Simulation summary

According to HSE06@PBE, B3NP2 (space group Imm2) has a calculated smallest direct gap of 1.884 eV.
At the hybrid DFT (HSE06) level, ordered InP0.5As0.5 (space group P-4m2) shows a calculated smallest direct gap of 0.924 eV.
At the HSE06@PBE level, YInF6 (space group P4/mmm) ((110) biaxial strain, ε_∥ = +1.5%, ε_⊥ = 0) shows a calculated smallest direct gap of 6.982 eV.
At the DFT (LDA) level, Sc2Ge2Te5 (space group P-3m1) shows a calculated smallest direct gap of 0.803 eV.
According to DFT (r2SCAN), Al2SeS (space group P3m1) (on the lattice of Ga2SeS) has a calculated smallest direct gap of 2.636 eV.
At the HSE06@PBE level, marcasite-type ruthenium diphosphide (space group Pnnm) (-1.5% (100) biaxial strain) shows a calculated smallest direct gap of 1.740 eV.
At the DFT (PBE) level, Pb2SbVO6 (space group Amm2) ((100) biaxial strain, ε_∥ = +2.25%, ε_⊥ = 0) shows a calculated smallest direct gap of 1.747 eV.
According to PBE+D3(BJ), Bi5SbSe4Te5 (space group Cm) (-2.4% (001) biaxial strain) has a calculated smallest direct gap of 0.306 eV.
According to DFT (r2SCAN), CuPt-ordered Ga0.5Al0.5As (space group R3m) has a calculated smallest direct gap of 1.337 eV.
At the B3LYP+D3(BJ)-ATM level, ordered Hf0.5Ti0.5O2 (space group C2/m) (+4.5% (001) biaxial strain) shows a calculated smallest direct gap of 5.014 eV.
At the BLYP level, PbTiO3 (lead titanium oxide) (space group I4/mcm) (at p = 4 GPa) shows a calculated smallest direct gap of 1.658 eV.
At the HSE06@PBE level, GeSi3 (space group Cm) (-3% biaxial strain in the (001) plane) shows a calculated smallest direct gap of 0.930 eV.
In the lab, unstrained ZnS (cubic, F-43m) shows a band gap of 3.68 eV (298 K). At the PBE0@PBE level, zincblende zinc(II) sulfide (space group F-43m) (-2% (001) biaxial strain) shows a calculated smallest direct gap of 4.303 eV.
At the hybrid DFT (HSE06) level, KSn2Cl5 (space group I4/mcm) (at p = 2 GPa) shows a calculated smallest direct gap of 3.884 eV.
According to r2SCAN+rVV10, GaB5N3Sb3 (space group C2) has a calculated smallest direct gap of 1.017 eV.
At the rev-vdW-DF2 level, ScGe2SbTe5 (space group P3m1) (-1% axial strain in the [1-100] direction) shows a calculated smallest direct gap of 0.398 eV.
According to HSE06@PBE, ordered ZnIn0.5Al1.5O4 (space group Cm) has a calculated smallest direct gap of 3.949 eV.
As measured, unstrained ZnTe (F-43m) has a band gap of 2.26 eV (298 K). According to PBE+D3, ZnTe (zinc telluride) (+0.75% (001) biaxial strain) has a calculated smallest direct gap of 1.206 eV.
According to PBE+D3(BJ), Al3B5N8 (space group Pm) (at p = 1 GPa) has a calculated smallest direct gap of 2.049 eV.
According to HSE06@PBE, BaCdF4 (space group R-3m) has a calculated smallest direct gap of 6.494 eV.
According to DFT (PBE), La5ScO9 (space group P3m1) has a calculated smallest direct gap of 3.316 eV.
At the AM05 level, a 2D sheet of RuTiCl6 shows a calculated smallest direct gap of 0.907 eV.
At the DFT (LDA) level, 1T-hafnium disulphide (space group P-3m1) shows a calculated smallest direct gap of 1.660 eV.
Experimentally, unstrained HfO2 (phase not stated) has a smallest direct gap of 5.9 eV. According to GW (G₀W₀@LDA), HfO2 (hafnium dioxide) (space group P4_2/nmc) (+1.5% (001) biaxial strain) has a calculated smallest direct gap of 6.325 eV.
At the HSE06@PBE level, Na2TeO (space group P31m) shows a calculated smallest direct gap of 1.814 eV.
At the TASK level, Pb4S3Se (space group Cmmm) (+3% biaxial strain in the (001) plane, other dimensions held) shows a calculated smallest direct gap of 1.621 eV.
At the DFT (PBEsol) level, ordered Ga0.125Al0.875P (space group R3m) shows a calculated smallest direct gap of 2.125 eV.
In the lab, WSeS (alloy, P63/mmc) shows an optical gap of 1.77 eV (1 layer, micro-photoluminescence peak). According to PBE+D3(BJ), WSeS (tungsten sulfide selenide) (space group P-3m1) (+2.4% axial strain in the [1-100] direction) has a calculated smallest direct gap of 0.804 eV.
As measured, Ba0.5Sr0.5TiO3 (alloy, Pm-3m) has a smallest direct gap of 3.96 eV (film, optical transmittance). According to PBE0, ordered Ba0.5Sr0.5TiO3 (space group Pm) (at p = 4 GPa) has a calculated smallest direct gap of 4.628 eV.
According to DFT (PBE), GeSi2 (space group P3m1) has a calculated smallest direct gap of 1.103 eV.
Experimentally, Cu2S (monoclinic low chalcocite, P21/c) has a smallest direct gap of 1.47 eV (nanostructure, film, UV-visible reflectance). At the PBE0 level, tetragonal cuprous sulfide (-0.5% axial strain in the [110] direction) shows a calculated smallest direct gap of 2.583 eV.
At the GW (G₀W₀@LDA) level, SnPtS4 (space group P3m1) (-0.8% biaxial strain in the (0001) plane) shows a calculated smallest direct gap of 2.134 eV.